When AlAsAu2Se4 (space group #82) is calculated with r²SCAN, the formation energy is -0.18 eV per atom. We ran DFT-LDA on As3Ga4N (space group #8) (+0.75% [010]/[100] shear strain) and found that its calculated band gap is 0.00 eV. When niobium arsenide (NbAs) (space group #109) (+1.5% [100]/[001] shear strain) is calculated with MACE-MPA-0 (machine-learned potential), the energy relative to the unstrained cell is 1.146 meV/atom and the shear stress is 1.402 GPa. We ran r²SCAN on Cu2BiAlSe4 (space group I-42m) and found that its median energy of the optical transitions is 3.753 eV. We ran HSE on gold copper bismuth oxide (Au2CuBiO4) (space group #1) and found that its calculated band gap is 0.97 eV. When HfV2NiSi2 (space group R-3m) is calculated with DFT-LDA (remark: doubtful: it includes the strain energy of another functional's geometry), the formation energy is -0.06 eV per atom. We ran PET-OMat-S (machine-learned potential) on tantalum palladium antimonide (Ta2PdSb3) (space group #115) (in the Hf2PdSb3 lattice) and found that its elastic constant C44 is 45.51 GPa, its Poisson's ratio (Hill average) is 0.281, its longitudinal speed of sound in a polycrystal is 3.710 km/s, its transverse speed of sound in a polycrystal is 2.048 km/s and its elastic Debye temperature is 241.2 K. We ran PET-OMAD-S (machine-learned potential) on Au2GeS4Zn (space group #31) and found that its volume is 20.7 Å³ per atom. We ran HSE06@PBE on tantalum oxide (Ta2O5) (space group #65) (optimized from a Cmmm geometry) and found that its calculated smallest direct gap is 4.560 eV. Measurements on Ta2O5 (Amm2) find a band gap of 4.0 eV (powder, diffuse reflectance). When ScNi2 (space group Fd-3m) is calculated with AM05, the calculated band gap is 0.00 eV. We ran r2SCAN+D3(BJ) on C6H2B2Cl2O4 (space group #2) (at 4 GPa) (remark: doubtful) and found that its hole mass (harmonic mean over directions) is 1.266 m_e. When barium lutetium tantalum oxide (Ba2LuTaO6) (space group #123) is calculated with optB88-vdW, the calculated smallest direct gap is 0.290 eV. When hafnium zirconium vanadium oxide (Hf2ZrVO8) (space group #111) is calculated with PET-OMat-S (machine-learned potential), the volume is 10.9 Å³ per atom. When Ba2Cl2PTl (space group #187) is calculated with r²SCAN (remark: doubtful), the electron effective mass is 0.45 electron masses. We ran evGW0@r2SCAN on SiO2 (space group P6222) and found that its calculated band gap is 9.28 eV. When SiO2 (phase not stated) is measured, the band gap is 9.0 eV (300 K). When CO3Pb (space group #59) is calculated with RS-DDH, the calculated smallest direct gap is 5.574 eV. When CO3Pb (Pnma) is measured, the band gap is 4.4 eV. We ran GGA-PBEsol on AlO3Si (space group #162) (+1% (0001) biaxial strain) and found that its volume is 11.0 Å³ per atom. We ran r²SCAN on barium bismuth sulfide (Ba4Bi2S) (space group #139) (at 1.5 GPa) and found that its hole mass (harmonic mean over directions) is 0.549 m_e. When Au2GeO4Sr (space group #23) (uniaxial [010] strain of -2%) is calculated with PET-MAD-S 1.6 (machine-learned potential), the energy relative to the unstrained cell is 2.455 meV/atom and the uniaxial stress, positive in tension is -2.328 GPa. When the V-Fe-Ni compound V2FeNi3 (space group #123) is calculated with HSE, the density of states within about 0.2 eV of the Fermi level is 0.504 states/eV per atom, the spin polarisation near the Fermi level is -2.35 % and the largest spin moment on one atom is 3.245 μB. When GaHf3MnSb2Zr2 (space group #38) (in the ferromagnetic phase) is calculated with HSE03, the magnetic moment is 0.40 μB per atom. We ran TASK on GeRu4Si3 (space group #146) (uniaxial [1-100] strain of -2.4%) and found that its calculated smallest direct gap is 0.357 eV. When orthorhombic perovskite O3SrZr (space group #62) (+1% (100) biaxial strain) is calculated with GLLB-SC, the electron effective mass is 0.78 electron masses. We ran DFT-LDA on Cd3STe2 (space group #44) (remark: doubtful: it includes the strain energy of another functional's geometry) and found that its formation energy is -0.42 eV per atom. When CO2 (space group Pbcn) is calculated with r2SCAN+D3(BJ), the hole mass (harmonic mean over directions) is 3.137 m_e. We ran PET-MAD-S 1.6 (machine-learned potential) on strontium magnesium zinc antimonide (SrMgZnSb2) (space group #36) and found that its volume is 27.2 Å³ per atom. We ran DFT-LDA on Ga7NP6 (space group #160) and found that its calculated band gap is 0.00 eV. When rock salt AsIn (at 1 GPa) is calculated with HSE, the density of states within about 0.2 eV of the Fermi level is 0.453 states/eV per atom and the mean Fermi velocity is 9.707 10⁵ m/s. When tin cadmium sulfide (Sn3CdS4) (space group #215) is calculated with PET-OMat-S (machine-learned potential), the formation energy is -0.28 eV per atom. When titanium niobium molybdenum sulfide (Ti2NbMoS8) (space group #25) (uniaxial [100] strain of +1%) is calculated with r2SCAN+rVV10, the lattice constant a is 3.332 Å, the lattice constant b is 12.13 Å, the lattice constant c is 5.703 Å, the density is 3.897 g/cm³, the mean distance to the nearest neighbour is 2.428 Å and the shortest distance from S to its first shell of neighbours is 2.417 Å. We ran PET-OMat-S (machine-learned potential) on As2GePb (space group #43) (remark: doubtful: it relaxed to a cell whose proportions differ from the given one's by over 8%) and found that its volume is 27.2 Å³ per atom. When YbPd2Pt (space group P4/mmm) (+1.6% biaxial strain in the (001) plane, other dimensions held) is calculated with LDA+SOC (remark: doubtful: the average over energy may be far from the value at the Fermi level itself, and can even change the other way), the density of states within about 0.2 eV of the Fermi level is 4.470 states/eV per atom.